ZnSeO3 (zinc selenite) (space group Pbca, #61) was studied in revPBE (remark: it relaxed far from the starting structure), where its theoretical E_gap equals 4.01 eV.
In the lab, RhPb (P6/mmm) shows a volume of 20.61 Å³/atom (diffraction). RhPb (space group P6/mmm) was studied in RPBE, where its V/N equals 22.1 A^3/atom.
Ca1 Cu1 O7 P2 (space group P2_1/c, #14) was studied in r2SCAN+U, where its a equals 5.225 Å, its lattice parameter b equals 8.044 Å, its unit cell dimension c equals 13.274 Å and its unit-cell angle β equals 111.66 degrees.
defect chalcopyrite CdGa2S4 (space group I-4) was studied in r2SCAN-L, where its enthalpy of formation equals -0.81 eV per atom.
As measured, AgAlTe2 (I-42d) has a band gap of 2.27 eV (chalcopyrite, 300 K). Within G0W0 from r2SCAN, AgAlTe2 (silver aluminum telluride) (space group I-42d, #122) (cell and ions relaxed in r2SCAN+rVV10) is found to have a theoretical E_gap of 2.34 eV.
As measured, CdCr2S4 (Fd-3m) has a net moment of 0.857 μB/atom (at 2 K, by SQUID magnetometry, on a single crystal). Within r2SCAN meta-GGA, spinel cadmium chromium sulfide (space group Fd-3m, #227) is found to have a magnetic moment of 0.86 μ_B/atom.
As measured, YbSe (Fm-3m) has a = 5.934 Å. rock-salt ytterbium monoselenide was studied in revTPSS, where its a equals 5.757 Å.
In experiments on Au (Fm-3m), the bulk modulus is 173 GPa (fcc). Within RPA, Au (gold) (space group Fm-3m, #225) (structure relaxed at the r²SCAN level) is found to have a bulk modulus B0 of 170 GPa.
In the lab, Cu1 S4 V2 (Fd-3m) shows a = 9.824 Å (spinel). Within LAK, Cu1 S4 V2 (space group Fd-3m, #227) is found to have an a of 10.008 Å.
CaAl2Si2O7(OH)2·H2O (space group Cmcm) was studied in r2SCAN+rVV10, where its E_coh equals 5.62 eV per atom.
In experiments on InN (P63mc), the C12 is 104 GPa (wurtzite, 300 K). In experiments on InN (P63mc), the C11 is 225 GPa (film, grazing-incidence inelastic x-ray scattering) and the C13 is 108 GPa (film, grazing-incidence inelastic x-ray scattering). wurtzite indium nitride was studied in AM05, where its G (polycrystalline average) equals 55.4 GPa, its tensile modulus (isotropic) equals 146 GPa, its isotropic Poisson's ratio equals 0.317, its elastic tensor component C11 equals 215 GPa, its elastic tensor component C12 equals 103 GPa and its elastic tensor component C13 equals 85.7 GPa.
In the lab, Al2 Mn3 O12 Si3 (Ia-3d) shows a C44 of 95.2 GPa (spessartite, garnet, single crystal, 298 K, 95 mol% spessartite). Al2 Mn3 O12 Si3 (space group Ia-3d, #230) was studied in vdW-DF3-opt2, where its elastic tensor component C33 equals 286 GPa, its elastic tensor component C44 equals 81.9 GPa and its elastic tensor component C66 equals 81.9 GPa.
Within r2SCAN+D3, TmFeO3 (space group Pnma) is found to have an enthalpy of formation of -2.90 eV per atom.
Experimentally, La2O3 (Ia-3) has a volume of 18.62 Å³/atom (diffraction). Within PBEsol, at 300 K with vibrations, on the crystal relaxed again in that, hexagonal lanthanum oxide is found to have a V/N of 16.2 A^3/atom.
Experimentally, As (R-3m) has a volume of 21.30 Å³/atom (4 K, diffraction). Within BEEF-vdW, gray arsenic (space group R-3m, #166) (remark: it relaxed far from the starting structure) is found to have a V/N of 31.1 A^3/atom.
Within r2SCAN+D4, Bi6 Cu3 I1 S10 (space group Pnma, #62) is found to have an enthalpy of formation of -0.40 eV per atom.